## CHf₂Se(11-20) in No. 160, 6.8 Å thick layer
r2SCAN results
density of states within about 0.2 eV of the Fermi level: 0.405 states/eV per atom

## Ta₂Te₃ in No. 11
r2SCAN+D3(BJ)+SOC results
density of states within about 0.2 eV of the Fermi level: 0.330 states/eV per atom

## Pb₄SnTe₆Zn in No. 1
r2SCAN results
theoretical widest gap near the Fermi level: 0.406 eV
theoretical gap between filled and empty levels: 0.406 eV

## Cs₄STe in No. 166
r2SCAN results
lattice constant a: 6.050 Å
lattice constant c: 29.81 Å
density: 3.644 g/cm³
mean distance to the nearest neighbour: 3.605 Å
mean distance from Te to its 8 nearest neighbours: 3.813 Å

## Pt4Se3SO16 in Imm2
PBE0-1/3 results
volume: 12 Å³/atom

## ε-Co₃N, P_N center, site fraction 1/6
r2SCAN results
remark: doubtful
substitution energy: 0.1 eV

## HfNbPtS₆ in No. 156, neutral Liᵢ center, 36-atom host supercell, chemical potentials taken from the elemental phases
r2SCAN+D3(BJ)-ATM+SOC results
remark: doubtful: it includes the strain energy of another functional's geometry
formation energy: -2.0 eV

## HNRa in No. 107, C_N center, site fraction 1/8
PBEsol results
remark: doubtful: the cell isn't fully relaxed
substitution energy: 3.5 eV

## BaCaGe₂Zn₂(11-20) in No. 164, 8.7 Å thick layer
PBEsol results
ionization potential: 2.9 eV

## PtPdCu2, (110) film, about 8 Å thick
HSEsol results
density of states within about 0.2 eV of the Fermi level: 0.619 states/eV per atom

## BiClO₂Pb in No. 11, As_Bi center, site fraction 1/8
HISS results
theoretical widest gap near the Fermi level: 3.447 eV
theoretical gap between filled and empty levels: 3.447 eV
lab value: BiClO2Pb (alloy, I4/mmm): band gap 2.4 eV (absorption edge in diffuse reflectance at ambient pressure)

## Sn3Ge4Se2Te5 in Cm, Ga substituting for Sn (site 2 of 3), 1 in 9
optB88-vdW results
remark: doubtful: it includes the strain energy of another functional's geometry
substitution energy: 0.2 eV

## Au₂Mg₄Pd in No. 166
PBEsol results
bulk modulus: 78 GPa

## CNTi₃Zn in No. 164
HSEsol results
density of states within about 0.4 eV of the Fermi level: 0.305 states/eV per atom

## MnNb₂Si₂ in No. 127
PBEsol results
remark: not the ground state
bulk modulus: 191 GPa

## Br₄KOOs in No. 12, free-standing 2D crystal, thickness 1 layer
HSE06+D3(BJ) results
remark: doubtful
work function: 6.7 eV

## CuPY in No. 187
PBEsol results
volume: 17 Å³/atom

## Ge₃NiPt₂Ti₃ in No. 156
PET-OMat-S (machine-learned potential) results
elastic constant C44: 58.91 GPa
Poisson's ratio (Hill average): 0.310
longitudinal speed of sound in a polycrystal: 5.129 km/s
transverse speed of sound in a polycrystal: 2.689 km/s
elastic Debye temperature: 347.9 K

## BiSb₅SeTe₈ in No. 8, free-standing 2D crystal, thickness 1 layer
r2SCAN+D3(BJ) results
hole mass (harmonic mean over directions): 0.488 m_e

## Mo₃Ta₄(11-20) in No. 160, 4.5 Å thick layer
HSE06 results
density of states within about 0.2 eV of the Fermi level: 0.981 states/eV per atom

## Ge₂Y₃ in No. 127
r2SCAN results
lattice constant a: 7.587 Å
lattice constant c: 4.258 Å
density: 5.582 g/cm³
mean distance to the nearest neighbour: 2.893 Å
shortest distance between two atoms: 2.691 Å

## GaLaOS₂ in No. 57, P_O center, site fraction 1/8
r2SCAN0 results
remark: doubtful
theoretical widest gap near the Fermi level: 2.028 eV
lab value: undoped GaLaOS2 (Pbcm): band gap 3.0 eV (diffuse reflectance)

## Ir₃Ni₄PtSi₈ in No. 6, neutral V_Ni center (site 2 of 4), simulation box of 32 atoms
r2SCAN results
mean outward shift of the defect site's first shell of neighbours: -0.023 Å
largest shift of a host atom: 0.144 Å

## Ir₃STe in No. 146
PBEsol results
volume: 18 Å³/atom